First-principles data

In experiments on unstrained Ba2LaRuO6 (P-1), the volume is 15.59 Å³/atom (diffraction). According to r2SCAN+rVV10, Ba₂LaRuO₆ (P-1) (+0.5% equibiaxial strain in (100)) (remark: not the ground state) has a V/N of 15.6 Å³/atom.
According to r2SCAN0, Be₂Zn₃SSe₄ (R3m) (at 4 gigapascals) has a computed band gap of 4.13 eV.
According to HSE12s+SOC, Ru₂CuNi (Pmm2) has a computed band gap of 0.00 eV.
At the PBEsol level, ScRuZn₂ (I4/mmm) (using the YRuZn₂ cell parameters) shows a resistivity ρ at 300 K of 20.1 micro-ohm cm.
According to r²SCAN, PdNiGe (P4/nmm) (uniaxially strained by +1.5% along [110], zero transverse strain) (remark: without LO-TO splitting) has a highest optical phonon frequency at Γ of 287 cm⁻¹.
According to SCAN+rVV10, MnAg₂AuS₄ (I-42m) (+0.5% equibiaxial strain in (001)) has a computed band gap of 0.00 eV.
According to MACE-MPA-0 (machine-learned potential), Nb₃Ti₂Mo₄ (P-3m1) has a bulk modulus of 190 GPa.
According to HSE06, CuPdIn (C2/m) has an average DOS within approximately ±0.2 eV of the Fermi level of 0.309 states/eV per atom.
At the r2SCAN+rVV10 level, Ba₂CoAuN (P4/mmm) (at 4.5 gigapascals) shows an average DOS within approximately ±0.2 eV of the Fermi level of 0.409 states/eV per atom.
At the r2SCAN+SOC level, HfNbTi₂C₄ (Cmmm) shows a V/N of 11.0 Å³/atom.
According to r²SCAN, Li2BeSiTe4 (I-4) has a low-frequency dielectric constant of 8.2.
At the SCAN level, WRhCu4 (F-43m) shows a V/N of 12.2 Å³/atom.
According to EAM (force field), NiPt₃Cu₈ (P-3m1) has a single-crystal elastic constant C44 of 42.69 GPa, a Voigt-Reuss-Hill Poisson ratio ν_VRH of 0.352, a polycrystalline longitudinal sound velocity of 4.005 km/s, an aggregate shear-wave velocity VS of 1.915 km/s and a Debye temperature derived from elastic moduli of 280.0 K.
According to r²SCAN, AlTlBi₂ (I-42d) has an average DOS within approximately ±0.2 eV of the Fermi level of 0.076 states/eV per atom.
According to PBEsol, K₂Ti₂F₄BrCl₃ (I4mm) has a formation energy from the elements of -2.51 eV atom⁻¹.
At the RPA@r2SCAN level, HfTiNbSn (P4mm) shows a formation energy from the elements of -0.29 eV atom⁻¹.
At the LAK level, MgY₂SiO₆ (R-3) shows a computed min. direct gap of 6.015 eV.
At the PBEsol level, RbKZn₂P₂ (P-3m1) shows a hole effective mass (harmonic mean over directions) of 0.187 m_0, an isotropic shear modulus μ (Hill approximation) of 28.82 GPa, a Hill-averaged Young's modulus of 70.09 GPa, a single-crystal elastic constant C11 of 119.2 GPa and a single-crystal elastic constant C12 of 33.60 GPa.
According to HSE06, Y₂CS (P6₃/mmc) has a formation energy from the elements of -1.48 eV atom⁻¹.
At the r²SCAN level, ReMoB₂ (Amm2) (remark: without LO-TO splitting) shows a highest optical phonon frequency at Γ of 716 cm⁻¹.
According to r2SCAN+SOC, TaVGa (Imma) has a V/N of 15.1 Å³/atom.
At the GW (G₀W₀@HSE06) level, ScYN2 (P-3m1) shows a computed band gap of 0.89 eV.
At the r²SCAN level, Ta₂Ti₂CN (P-3m1) shows a ρλ along the c-axis of 14.39 10⁻¹⁶ Ω m².
At the OFR2 level, PbZn3Te2Se2 (Cmm2) shows a formation energy from the elements of -0.47 eV atom⁻¹.
At the PET-MAD-S 1.6 (machine-learned potential) level, SnGeO₄ (Pnc2) shows a direction-averaged lattice contribution to the thermal conductivity at room temperature of 12.39 W m-1 K-1 and a directionally averaged lattice thermal conductivity at room temperature without isotope scattering of 12.66 W m-1 K-1.
At the HSE03 level, In₂SiS (R-3m) shows a minimum optical phonon frequency ω_min at the Γ point (imaginary modes negative) of 67.35 cm⁻¹.
At the PBEsol level, PtNi₃O₆ (R3) (+3% (0001) biaxial strain, out-of-plane dimension fixed) shows a minimum optical phonon frequency ω_min at the Γ point (imaginary modes negative) of 159.1 cm⁻¹.
According to r2SCAN+D4, Ba₆MgZnO₈ (R32) has a Γ-point frequency of the computational cell's topmost phonon branch of 653.2 cm⁻¹ and an energy relative to the composition-weighted average of Ba₃ZnO₄ and Ba₃MgO₄ in their R-3c forms of 0.060 meV/atom.
Experimentally, Cu3Al (bcc, Im-3m) has a Young's modulus of 81.4 GPa (polycrystal, 873 K). At the PBEsol level, L12 Cu₃Al (Pm-3m) shows an average DOS within approximately ±0.2 eV of the Fermi level of 0.297 states/eV per atom, a mean magnitude of the group velocity on the Fermi surface of 10.56 10⁵ m/s, an isotropic shear modulus μ (Hill approximation) of 54.80 GPa, a Hill-averaged Young's modulus of 147.1 GPa, a single-crystal elastic constant C11 of 184.9 GPa and a single-crystal elastic constant C12 of 140.0 GPa.
According to optB88-vdW, RuIrGa₂ (Fm-3m) has an average DOS within approximately ±0.2 eV of the Fermi level of 0.295 states/eV per atom and a mean magnitude of the group velocity on the Fermi surface of 7.854 10⁵ m/s.
According to LAK, Mo2PtNi (Pmm2) (on the lattice of Mo2PtAg) has an average DOS within approximately ±0.2 eV of the Fermi level of 0.791 states/eV per atom and a mean magnitude of the group velocity on the Fermi surface of 3.412 10⁵ m/s.
According to r²SCAN, TaVW₂ (Imm2) has an electron-phonon coupling constant λ of 0.476 and an electron mean free path (EMFP) at room temperature of 8.405 nm.